According to HSE, Ga$_{2}$InTe$_{4}$ (I$\bar{4}$, tetragonal) has a density of states within about 0.4 eV of the Fermi level of 0.445 states/eV per atom. According to r²SCAN, B2NP (Pmc21) has a computed widest gap near the Fermi level of 1.189 eV and a computed gap between filled and empty levels of 1.189 eV. According to AM05, ordered Ga$_{0.75}$Al$_{0.25}$As (Pmm2, orthorhombic) has a computed widest gap near the Fermi level of 0.792 eV and a computed gap between filled and empty levels of 0.792 eV. Experiment gives Ga0.75Al0.25As (alloy, F-43m) a band gap of 1.81 eV (film, 300 K, direct, reflectivity). According to r²SCAN, the (100) surface of AgCu3 (P4/nmm) (6.8 Å film) has a work function of 4.22 eV. According to WC, Mn substituting for Fe (next to 4 Fe and 4 Si) in Fe3Si (Fm-3m) (16.7% Mn) has a density of states within about 0.4 eV of the Fermi level of 0.925 states/eV per atom, a spin polarisation near the Fermi level of 33.20 %, a net spin moment of the cell of 7.107 μB and a largest spin moment on one atom of 2.329 μB. At the HSE level, alpha-BiO$_{5}$PbV shows a lattice constant a of 6.124 Å, a lattice constant b of 7.186 Å and a lattice constant c of 7.204 Å. In experiments on BiO5PbV (P-1), a = 5.609, b = 7.111, c = 7.298 Å (298 K, X-ray and neutron diffraction, on the paper's own axes). At the r2SCAN+D3(BJ)-ATM level, the (11-20) surface of TiNbMo4Ru2 (R-3m) (8.8 Å film) shows a density of states within about 0.2 eV of the Fermi level of 0.892 states/eV per atom. At the r²SCAN level, O$_{5}$Ta$_{2}$ (Pbam, orthorhombic) shows a mean electron mass of 0.73 m_e.